r2SCAN meta-GGA predicts that Rb2ZrF6 [Cmcm] has a calculated band gap of 6.6 eV.

HSE06 hybrid DFT gives orthorhombic rubidium zirconate [Cmcm] a calculated band gap of 5.2 eV.

r2SCAN meta-GGA predicts that ScInSb2O8 [C2/c] has a calculated band gap of 2.8 eV.

HSE06 hybrid DFT predicts that trigonal palladium metaarsenate [P$\bar{3}$1m] has a calculated direct gap E$_{g}$^dir of 3.53 eV.

r2SCAN meta-GGA gives SmCo₂Ni₂Sb [Cmmm] (remark: 4f moments left out) a largest atom-resolved magnetic moment of 1.92 μ_B, a μ_0M_s of 0.57 T, an abs((N_↑ − N_↓)/(N_↑ + N_↓)) at E$_{F}$ of 44 % and a FM stabilisation energy against the most favourable competing order of 13 meV per magnetic atom.

RPBE predicts that the (211) surface of V3WB4 [Amm2] has a DFT-RPBE adsorption energy E$_{ads}$ of H of -0.59 eV, a ΔE_OH* (RPBE) of -0.80 eV and a RPBE ΔΔE_ads (H − OH) of 0.21 eV.

VASP (PBEsol) predicts that a crystal of Cu$_{2}$O grown at anion share 0.5 and a temperature of 800 °C, with sodium doping of 10^18.5 per cm³ has an acceptor ionisation energy of 0.145 eV.

Our DFT code (r²SCAN) gives Ge_(1−x)Si_x (x = 50%) doped with 10^17.9 cm⁻³ Ga and grown at 750 °C (remark: an upper limit) a log10 of the compensating charge density in cm⁻³ of 12.

optB86b-vdW predicts that an orthorhombic lead(II) oxide(100) slab has an IP of 4.9 eV.

r2SCAN meta-GGA gives tetragonal Ca$_{5}$Si$_{3}$ [I4/mcm] a net magnetic moment μ of 0.0 μ_B/atom.

HSE06 hybrid DFT gives monoclinic Li2SnO3 [C2/c] a calculated direct gap E$_{g}$^dir of 5.22 eV.

r²SCAN+rVV10 gives CsBe2BS4 [Ima2] an atomic volume of 22 Å³ per atom.

r²SCAN+rVV10 predicts that a hexagonal La$_{3}$Sb$_{5}$Ti(11$\bar{2}$2) slab [P6$_{3}$/mcm] has a surface formation energy of 0.9 J m⁻².

Our DFT code (LDA, charged gate) predicts that a 2% compressively strained Br/Si$_{2}$/methyl film with a sheet hole concentration of 5×10¹² cm⁻² has an energy-gap Stark shift of 22 meV, a V$_{gate}$ of -1.05 V and a capacitive equivalent oxide thickness (CET) of 1.47 nm.

HSE06 hybrid DFT predicts that orthorhombic BaH$_{4}$Mg [Cmcm] has a calculated direct gap E$_{g}$^dir of 3.54 eV.

RPBE gives an orthorhombic AgAl$_{2}$Ca(010) slab [Cmcm] (remark: on (010), nearest to Al) an E$_{a}$(N$_{2}$(g) dissociative adsorption, RPBE) of 0.86 eV, a RPBE energy barrier for N$_{2}$ dissociation from the molecularly adsorbed state of 1.04 eV, a transition-state energy E$_{TS}$ for dissociative adsorption of N$_{2}$ with the RPBE functional of 0.86 eV and a final-state energy E$_{FS}$ for N$_{2}$ dissociation (adjacent fragments, RPBE) of 0.18 eV.

r²SCAN+rVV10 gives SrSnO3 [Imma] an atomic volume of 13 Å³ per atom. When SrSnO3 (Pnma) is measured, the volume is 13.13 Å³/atom (diffraction).

Our DFT code (PBEsol) predicts that SiC: 4H-SiC with 4 C and 1 H added, structure fb0d28 has a total energy change from the initial state of -2.39 eV.

r2SCAN meta-GGA gives an orthorhombic HfIrSi(100) slab [Pnma] a surface formation energy of 2.5 J m⁻².

r²SCAN+rVV10 gives aluminum arsenide an atomic volume of 23 Å³ per atom. As measured, it has a volume of 22.67 Å³/atom (diffraction).

r²SCAN+rVV10 gives rhombohedral Al$_{4}$Ba$_{5}$H$_{6}$Si$_{4}$ [R3m] a formation energy of -0.6 eV per atom.

r²SCAN+rVV10 predicts that tetragonal AgAlBa$_{2}$Si$_{2}$ [P$\bar{4}$m2] has an atomic volume of 26 Å³ per atom.

r2SCAN meta-GGA gives a rhombohedral CuS$_{2}$Zn(11$\bar{2}$3) slab [R3m] a surface formation energy of 0.6 J m⁻².

Our DFT code (PBEsol) gives Al2O3: α-Al2O3 with 4 N added and 2 O removed, in charge state −2, structure f85979 a total energy change from the initial state of -0.71 eV.